optB88-vdW predicts that Nb₄Te₃ (No. 166) has a volume of 22.4 Å³ per atom.
GFN1-xTB (tight binding) gives PbGeSi₁₀ (No. 8) a volume of 23.6 Å³ per atom.
GGA-PBE gives RbAsF₆ (No. 148) (under uniaxial strain of -1.6% in the [0001] direction) a volume of 17.9 Å³ per atom.
SevenNet-l3i5 (machine-learned potential) gives NaAgO (P-43m) a volume of 15.3 Å³ per atom. Experimentally, NaAgO (I-4m2) has a volume of 17.37 Å³/atom (diffraction).